{"formula": "orthorhombic potassium manganese fluoride", "sg": "Pnma", "case": "substitutional O on the F site (O_F) (3-fold site), 8.33% O", "xc": "optB88-vdW", "remark": "not the ground state", "total spin moment per cell [μB]": 19, "maximum spin magnetic moment on a single atom [μB]": 4.546}
{"formula": "CaCo4As2", "sg": "P4_2/mnm", "xc": "PBEsol+DMFT", "largest local d moment surviving at long times in the paramagnet [μB]": 0.457, "largest instantaneous d-electron local moment [μB]": 1.507, "mass enhancement factor": 1.804}
{"formula": "Cd5S2SeTe2", "sg": "Cm", "xc": "MACE-MPA-0 (machine-learned potential)", "remark": "without LO-TO splitting", "ω_max(Γ) [cm⁻¹]": 254}
{"formula": "zinc-blende SiGe", "sg": "F-43m", "case": "H substituting for Ge, 1 in 27", "xc": "MACE-MPA-0 (machine-learned potential)", "ΔE_sub [eV]": 2.1}
{"formula": "ordered Sc0.4Ga0.2Al0.4N", "sg": "Imm2", "case": "neutral Al vacancy (V_Al) (site 2 of 2), 50-atom cell", "xc": "DFT (PBEsol)", "total spin moment per cell [μB]": 3, "maximum spin magnetic moment on a single atom [μB]": 0.570}
{"formula": "TiMoC", "sg": "I4_1md", "case": "substitutional W on the Mo site (W_Mo), 1 in 10", "xc": "DFT (PBEsol)", "ΔE_sub [eV]": 0.1}
{"formula": "Ra2ZrO4", "sg": "I4/mmm", "xc": "PET-MAD-S 1.6 (machine-learned potential)", "elastic tensor component C44 [GPa]": 34.78, "Poisson's ratio (Hill)": 0.282, "polycrystalline P-wave velocity [km s⁻¹]": 4.426, "polycrystalline shear wave velocity [km s⁻¹]": 2.438, "Debye characteristic temperature from elastic data [K]": 307.8}
{"formula": "Ba2La2ZnW2O12", "sg": "R-3", "case": "neutral La vacancy, 38-atom cell", "xc": "HSE06 hybrid DFT", "calculated largest spacing between adjacent energy levels near the Fermi level [eV]": 2.112, "calculated E_LUMO − E_HOMO [eV]": 1.203, "total spin moment per cell [μB]": 3, "maximum spin magnetic moment on a single atom [μB]": 0.813, "measured": "undoped Ba2La2ZnW2O12 (R-3): band gap 3.75 eV (powder, diffuse reflectance)"}
{"formula": "(110) YSO surface", "sg": "Cmce", "case": "7.7 Å film", "xc": "HSE06 hybrid DFT", "calculated smallest direct gap [eV]": 3.145}
{"formula": "(11-20) Ge9C surface", "sg": "R3m", "case": "3.9 Å film", "xc": "HSE06 hybrid DFT", "calculated band gap [eV]": 0.9}
{"formula": "(11-20) CuGe surface", "sg": "P6_3/mmc", "case": "11.3 Å film", "xc": "HSE06 hybrid DFT", "calculated band gap [eV]": 0.0}
{"formula": "Cs2CaClI3", "sg": "Immm", "xc": "HSE06 hybrid DFT", "atomic volume [Å³/atom]": 47}